Computed values

The (110) surface of Al₂GaAs₃ (space group Cmc2₁) (12.0 Å thick) was studied in HSEsol, where its electron affinity χ equals 3.69 eV.

Within DFT (PBEsol), the (110) surface of LiMgN (space group F-43m) (5.3 Å film) is found to have a calculated Eg^dir of 1.080 eV. Measurements on bulk LiMgN (alloy, Fm-3m) find a band gap of 3.3 eV.

CsLiTiF6 (space group P312) was studied in PET-MAD-S 1.6 (machine-learned potential) (remark: without LO-TO splitting), where its highest-frequency Γ mode without LO–TO splitting equals 602 cm^-1.

Within DFT (PBEsol), antifluorite potassium hexabromoosmate is found to have a reflectance R at λ = 589 nm of 9.992 %, a n at 589 nm of 1.859, an extinction coefficient k at 589 nm of 0.296, a n at 193 nm of 1.977 and an extinction coefficient k at 193 nm of 0.756.

Within HSE06 hybrid DFT, Cl_O (next to 2 Nb) in BiNb₂K₃O₉ (space group P3̄m1) (1-in-18 replacement) (remark: doubtful: a missing or small moment may come from starting with too little spin, or none) is found to have a calculated energy separation between the highest filled and lowest empty states of 0.000 eV.

Within DFT (PBEsol), the (101) surface of CuIr₄ (space group I4/m) (12.8 Å thick) is found to have a γ_surf of 3.19 J/m2.

Within HSE06 hybrid DFT, AlGaBaS₄ (space group P4/nbm) is found to have a calculated maximum gap around the Fermi energy of 3.821 eV and a calculated energy separation between the highest filled and lowest empty states of 3.821 eV.

Al_Mg (next to 3 S and 1 Te) in ordered Mg₀.₂₅Zn₀.₇₅S₀.₅Te₀.₅ (space group P3m1) (1-in-6 replacement) was studied in SCAN+rVV10 (remark: doubtful), where its net spin magnetic moment per cell equals 0.330 μ_B and its largest on-site spin moment equals 0.038 μ_B.

Neutral V_Ge (next to 1 S and 5 Te) in Ge₆SSeTe₄ (space group P1) (24 atoms per supercell, pure elements as reference) was studied in rev-vdW-DF2 (remark: doubtful: it includes the strain energy of another functional's geometry), where its formation energy E_f equals 0.92 eV.

Within HSE06 hybrid DFT, BiLaCa₂O₆ (space group R3̄) is found to have a lattice parameter along the a axis of 5.992 Å, a lattice parameter c of 14.74 Å, a theoretical density of 5.696 g/cm3, an average nearest-neighbor distance ⟨dNN⟩ of 2.175 Å and a closest atom–atom distance of 2.100 Å.

As substituting for S (site 1 of 3) in Ag2CdSiS4 (space group Pmn21) (1 in 16) was studied in HSE06 hybrid DFT (remark: doubtful), where its calculated maximum gap around the Fermi energy equals 0.949 eV. Measurements on undoped Ag2CdSiS4 (Pmn21) find a band gap of 2.56 eV (powder, diffuse reflectance).

Within r2SCAN meta-GGA, RhCaSb₂ (space group P4/nmm) is found to have a volume of 24.2 A^3/atom.

ordered Sc₀.₅In₀.₅N (space group P3m1) was studied in GW (G0W0 from HSE06), where its calculated maximum gap around the Fermi energy equals 2.270 eV and its calculated energy separation between the highest filled and lowest empty states equals 2.270 eV.

Within HSE06 hybrid DFT, Cd_Ag (site 1 of 3) in SnAg₂Se₃ (space group Fdd2) (1-in-8 replacement) is found to have a calculated maximum gap around the Fermi energy of 0.349 eV and a calculated energy separation between the highest filled and lowest empty states of 0.000 eV. Measurements on undoped SnAg2Se3 (phase not stated) find a band gap of 0.81 eV (293 K, photoelectric gap, photoconductivity).

The (100) surface of RhZrMg₂ (space group I4/mmm) (10.7 Å thick) was studied in r2SCAN+SOC, where its workfunction equals 3.71 eV.

Ni₄Pt₅MnPd₄ (space group Amm2) was studied in DFT (PBEsol), where its volume equals 13.5 A^3/atom.

Within DSH, Ni_Fe in FeCaSbO₅ (space group C2/c) (1-in-4 replacement) is found to have a calculated maximum gap around the Fermi energy of 5.581 eV, a calculated energy separation between the highest filled and lowest empty states of 5.581 eV, a net spin magnetic moment per cell of 2 μ_B and a largest on-site spin moment of 4.215 μ_B.

Within GFN1-xTB (tight binding), Ag2ClI (space group I-42d) is found to have a bulk modulus B of 40 GPa.

Within HSE06 hybrid DFT, the (010) surface of Na₂CsF₃ (space group Immm) (9.1 Å thick) is found to have an electron affinity χ of 0.75 eV.

Within DFT (PBEsol), neutral Ru_Co (site 2 of 2) in Co₃RuSi₄ (space group P4/mmm) (32-atom supercell) is found to have an average DOS within approximately ±0.4 eV of the Fermi level of 0.644 states/eV per atom.

Within DFT (PBEsol), Ta_Nb (site 8 of 8) in ordered NbAs₀.₃₇₅P₀.₆₂₅ (space group Pmm2) (6.25% Ta substitution) is found to have an average DOS within approximately ±0.4 eV of the Fermi level of 0.269 states/eV per atom.

Within r2SCAN meta-GGA, a free-standing 2D crystal of ordered Sn₀.₇₅Ge₀.₂₅S₀.₂₅Se₁.₇₅ (space group Cm) (1L) (remark: doubtful: it includes the strain energy of another functional's geometry) is found to have a formation energy from the elements of -0.34 eV per atom.

Within DFT (PBEsol), S_O in La₅Si₃O (space group P6₃/mcm) (1-in-4 replacement) is found to have a ΔE_sub of 1.91 eV.

Within vdW-DF-C09, Se substituting for P (next to 1 B) in Al2BP2As (space group P3m1) (1 in 18) (remark: doubtful: it includes the strain energy of another functional's geometry) is found to have a ΔE_sub of 0.73 eV.

Within r2SCAN meta-GGA, Co_Cu in 2H-CuYO₂ (1-in-8 replacement) is found to have a net spin magnetic moment per cell of 2.001 μ_B and a largest on-site spin moment of 1.964 μ_B.

The (010) surface of WAlO4 (space group P21/c) (9.0 Å film) was studied in HISS (remark: doubtful), where its electron affinity χ equals 4.95 eV.

The (001) surface of YMgGe (space group I4/mmm) (7.6 Å thick) was studied in WC, where its workfunction equals 2.85 eV.

ordered Sn₀.₇₅Si₀.₇₅Ge₀.₅C (space group Cm) was studied in r2SCAN meta-GGA, where its average DOS within approximately ±0.4 eV of the Fermi level equals 0.114 states/eV per atom.

Se_P in ordered AlP₀.₂₅As₀.₂₅Sb₀.₅ (space group Pmm2) (1-in-4 replacement) was studied in HSE06 hybrid DFT, where its calculated maximum gap around the Fermi energy equals 1.122 eV and its calculated energy separation between the highest filled and lowest empty states equals 0.000 eV.

The (100) surface of TiSiSb (space group P4/nmm) (5.4 Å thick) was studied in SOGGA, where its workfunction equals 4.31 eV.

FeAsP (space group P2/m) was studied in PET-OMat-S (machine-learned potential), where its volume equals 14.0 A^3/atom.

Within HSE06 hybrid DFT, HgAgRbSe₂ (space group C2/m) is found to have a calculated electronic band gap of 0.84 eV.